First-principles data

With PET-MAD-S 1.6 (machine-learned potential), we obtain for HfTi2C3 in C2/m a shear modulus (Hill average) of 176.1 GPa and a Young's modulus (Hill average) of 419.3 GPa.
With Stillinger-Weber (force field), we obtain for Cd2 Hg1 Se1 Te2 in I-4m2 a bulk modulus of 46 GPa.
With PBE, we obtain for hcp Re in P6_3/mmc a density of states within about 0.2 eV of the Fermi level of 0.787 states/eV per atom, a shear modulus (Hill average) of 178.2 GPa, a Young's modulus (Hill average) of 461.5 GPa, an elastic constant C11 of 621.5 GPa, an elastic constant C12 of 276.6 GPa and an elastic constant C13 of 223.8 GPa. In the lab, it shows a shear modulus of 180 GPa (polycrystal), a Young's modulus of 462 GPa (hexagonal close-packed, 293 K), a C11 of 616 GPa (hexagonal, single crystal, 298 K), a C12 of 270 GPa (single crystal, 300 K) and a C13 of 207.8 GPa (hexagonal, single crystal, 298 K).
With PBE+U, we obtain for cesium lanthanum vanadium oxide (Cs2LaV2O7) in P-1 a calculated gap between filled and empty bands at the mesh's k-points, which can be wider than the band gap (0 if under 0.1 eV) of 1.22 eV.